Simulation summary

Rh2CuAl3 (Cmmm) by DFT (r2SCAN) => density of states N(E) averaged over approximately E_F ± 0.2 eV 0.396 states/eV per atom
CaTe₃Y₂ (P3̄m1) by vdW-DF-C09 => density of states N(E) averaged over approximately E_F ± 0.2 eV 0.385 states/eV per atom
PdPt₂Sb₂ (R3̄m), +2% uniaxial strain along [1-100] by r²SCAN+SOC => density of states N(E) averaged over approximately E_F ± 0.2 eV 0.367 states/eV per atom
HfSeSn (P4/nmm) by DFT (PBEsol) (remark: doubtful) => density of states N(E) averaged over approximately E_F ± 0.2 eV 0.262 states/eV per atom
MgSc3Ir2 (P4/mmm) by AM05 => density of states N(E) averaged over approximately E_F ± 0.2 eV 0.468 states/eV per atom
CoZn5 (R32) by N12 => density of states N(E) averaged over approximately E_F ± 0.2 eV 0.430 states/eV per atom
NbRuCu (P63/mmc) by HISS+SOC => density of states N(E) averaged over approximately E_F ± 0.2 eV 0.447 states/eV per atom
ordered Hf₀.₅Ti₀.₅C (Pmmn) by DFT (r2SCAN) => density of states N(E) averaged over approximately E_F ± 0.2 eV 0.129 states/eV per atom
Au₂GaSnSr (I4̄m2) by DFT-LDA => density of states N(E) averaged over approximately E_F ± 0.2 eV 0.426 states/eV per atom
MoV₃ (P4/mmm) by DFT-LDA => density of states N(E) averaged over approximately E_F ± 0.2 eV 1.391 states/eV per atom, ⟨v_F⟩ 3.895 10⁵ m/s
CaGe₂NiSi (I4mm) by MS0 => density of states N(E) averaged over approximately E_F ± 0.2 eV 0.315 states/eV per atom
indium monotelluride-II, +4.5% shear strain between [001] and [110] by DFT (PBEsol) => density of states N(E) averaged over approximately E_F ± 0.2 eV 0.463 states/eV per atom, ⟨v_F⟩ 9.987 10⁵ m/s, energy difference ΔE with respect to the unstrained lattice 2.733 meV/atom, shear stress 0.657 GPa
C54 titanium disilicide (Fddd), +1.6% biaxial strain in the (100) plane, other dimensions held by DFT (r2SCAN) => density of states N(E) averaged over approximately E_F ± 0.2 eV 0.359 states/eV per atom, direction-averaged ω_p 5.227 eV, mean ρ_0 × λ over crystal directions 12.23 10⁻¹⁶ Ω m², energy difference ΔE with respect to the unstrained lattice 8.746 meV/atom, average in-plane stress (tensile positive) 5.931 GPa; vs experimental value: unstrained TiSi2 (Fddd): plasma energy 4.2 eV (optical)
Al₄As₂NP (P4̄2m), -2% biaxial strain in the (001) plane by DFT-LDA => density of states N(E) averaged over approximately E_F ± 0.2 eV 0.052 states/eV per atom
Ba₂CuO₃ (Immm), -0.75% biaxial strain in the (001) plane by DFT (r2SCAN) => density of states N(E) averaged over approximately E_F ± 0.2 eV 0.115 states/eV per atom, energy difference ΔE with respect to the unstrained lattice 0.937 meV/atom, average in-plane stress (tensile positive) -1.203 GPa
AgSSb (Pmn2₁) by DFT (r2SCAN) => density of states N(E) averaged over approximately E_F ± 0.2 eV 0.302 states/eV per atom, Hill-averaged shear modulus G_H 14.62 GPa, polycrystalline Young's modulus (Hill) 40.33 GPa, Poisson's ratio (Voigt–Reuss–Hill average) 0.379, speed of sound (longitudinal, polycrystalline) 3.482 km/s, aggregate shear-wave velocity V_S 1.538 km/s
InNi₂Pd (P4/mmm) by BLYP => density of states N(E) averaged over approximately E_F ± 0.2 eV 1.035 states/eV per atom, ⟨v_F⟩ 2.371 10⁵ m/s, spin polarisation of the electronic states near the Fermi level -55.72 %, maximum site-projected spin moment 0.309 Bohr magnetons
LaCuAu2 (I4/mmm) by vdW-DF-C09 => density of states N(E) averaged over approximately E_F ± 0.2 eV 0.398 states/eV per atom, ⟨v_F⟩ 6.803 10⁵ m/s
B₄CaY (P6/mmm) by hybrid DFT (HSE06) => density of states N(E) averaged over approximately E_F ± 0.2 eV 0.172 states/eV per atom, Hill-averaged shear modulus G_H 132.9 GPa, polycrystalline Young's modulus (Hill) 305.3 GPa, elastic stiffness constant C11 339.7 GPa, elastic stiffness constant C12 51.79 GPa, elastic stiffness constant C13 50.30 GPa
Sc₂SiTe (R3m) by DFT (PBEsol) => density of states N(E) averaged over approximately E_F ± 0.2 eV 0.328 states/eV per atom, ⟨v_F⟩ 4.163 10⁵ m/s, Hill-averaged shear modulus G_H 33.66 GPa, polycrystalline Young's modulus (Hill) 87.56 GPa, elastic stiffness constant C11 107.3 GPa, elastic stiffness constant C12 48.33 GPa
Hf₂N₄Si (P3̄m1), on the lattice of Hf2CN4 by WC => density of states N(E) averaged over approximately E_F ± 0.2 eV 0.109 states/eV per atom
CdPb₃Rh₂ (Fmmm) by TPSS => density of states N(E) averaged over approximately E_F ± 0.2 eV 0.768 states/eV per atom
TiWTaC3 (P3m1) by DFT (PBEsol) => density of states N(E) averaged over approximately E_F ± 0.2 eV 0.354 states/eV per atom
Cd₂Si (Fm3̄m) by r²SCAN+D3(BJ) => density of states N(E) averaged over approximately E_F ± 0.2 eV 0.186 states/eV per atom, ⟨v_F⟩ 9.253 10⁵ m/s
MoSSe₃Ti (P3m1), -0.8% biaxial strain in the (0001) plane by r²SCAN+D3(BJ) => density of states N(E) averaged over approximately E_F ± 0.2 eV 0.269 states/eV per atom, energy difference ΔE with respect to the unstrained lattice 1.706 meV/atom, average in-plane stress (tensile positive) -1.716 GPa
CaNiRuSi₂ (I4̄m2) by LAK => density of states N(E) averaged over approximately E_F ± 0.2 eV 0.335 states/eV per atom
F₆FrPt (R3̄m), -1% biaxial strain in the (0001) plane by hybrid DFT (HSE06) (remark: doubtful: the cell isn't fully relaxed) => density of states N(E) averaged over approximately E_F ± 0.2 eV 0.642 states/eV per atom, energy difference ΔE with respect to the unstrained lattice 0.252 meV/atom, average in-plane stress (tensile positive) -0.010 GPa
AlAu₂CaS₄ (I4̄2m) by v2-sregTM => density of states N(E) averaged over approximately E_F ± 0.2 eV 0.272 states/eV per atom
Al₂Cu₂NiRhTa₂ (P4̄m2) by hybrid DFT (HSE06) => density of states N(E) averaged over approximately E_F ± 0.2 eV 0.235 states/eV per atom
full-Heusler AlCo₂Fe, -1% biaxial strain in the (001) plane by rMS-RPBEl => density of states N(E) averaged over approximately E_F ± 0.2 eV 0.208 states/eV per atom, ⟨v_F⟩ 7.489 10⁵ m/s, spin polarisation of the electronic states near the Fermi level 97.04 %, maximum site-projected spin moment 2.795 Bohr magnetons; vs experimental value: CoFe0.5Al0.5 (Pm-3m): ordered moment 2.68 μB (film, 10 nm, for Fe, 300 K, XMCD sum rules)
AuSnSb (F-43m) by OFR2 => density of states N(E) averaged over approximately E_F ± 0.2 eV 0.356 states/eV per atom, ⟨v_F⟩ 6.258 10⁵ m/s
Ag₇Sn (Fm3̄m), +1.5% biaxial strain in the (111) plane, other dimensions held by DFT (PBEsol) => density of states N(E) averaged over approximately E_F ± 0.2 eV 0.258 states/eV per atom, energy difference ΔE with respect to the unstrained lattice 5.895 meV/atom, average in-plane stress (tensile positive) 3.454 GPa